Calculated properties

Calculations on Na3Li2Co3N3 in P-62m with r2SCAN meta-GGA yield a largest atomic moment of 1.64 μB, a magnetisation of 0.00 T and a lead of parallel spins over the best other order of -392 meV per magnetic atom.

In experiments on Pb3O4 (P42/mbc), the volume is 18.20 Å³/atom (293 K, diffraction). With r2SCAN+rVV10, we obtain for Pb3O4 in Pbam a volume of 16.5 Å³ per atom.

With r2SCAN+rVV10, we obtain for PdCl3 in C2 a volume of 23.0 Å³ per atom.

Calculations on SrNp3As3 in R3c with DFT (PBE) yield a density of 9.64 g/cm³, an energy above competing phases of 109 meV/atom, a cohesive energy of 4.35 eV/atom and a states at Fermi level of 2.49 per eV per atom.

With DFT (PBE), we obtain for Li5Mn7Ge4 in P-43m a density of 5.67 g/cm³, an energy above competing phases of 64 meV/atom, a cohesive energy of 3.28 eV/atom and a states at Fermi level of 0.27 per eV per atom.

With r2SCAN+rVV10, we obtain for CoMoCl5 in P-1 a density of 3.41 g/cm³ and a cohesive energy of 3.62 eV/atom.

With DFT (PBE), we obtain for Ti2RuIr2Sn2 in R3m a volume of 17.5 Å³ per atom.

Calculations on Sr4MnO5 in Pmn21 with r2SCAN meta-GGA yield a formation energy of -2.74 eV per atom.

With HSE06 hybrid DFT, we obtain for LaPtSb in F-43m a calculated band gap of 0.78 eV.

With r2SCAN meta-GGA, we obtain for GaCr4S8 in F-43m a net magnetic moment of 0.85 μB per atom.

Calculations on SmRhBi in Pnma with DFT (PBE) yield a volume of 23.6 Å³ per atom.

Calculations on NaHg2O2Br in C2/c with HSE06 hybrid DFT yield a calculated band gap of 2.74 eV.

With r2SCAN meta-GGA, we obtain for Sc2Rh5BeB2 in P4/mbm a net magnetic moment of 0.00 μB per atom.

With DFT (PBEsol), we obtain for NbBeB in P63/mmc a volume of 9.9 Å³ per atom.

With HSE06 hybrid DFT, we obtain for La3CI6 in P-1 a calculated least direct gap of 1.08 eV and a calculated band gap with spin-orbit coupling of 1.07 eV.

With DFT (PBEsol), we obtain for CsBaTa2S6 in Cm a volume of 24.1 Å³ per atom.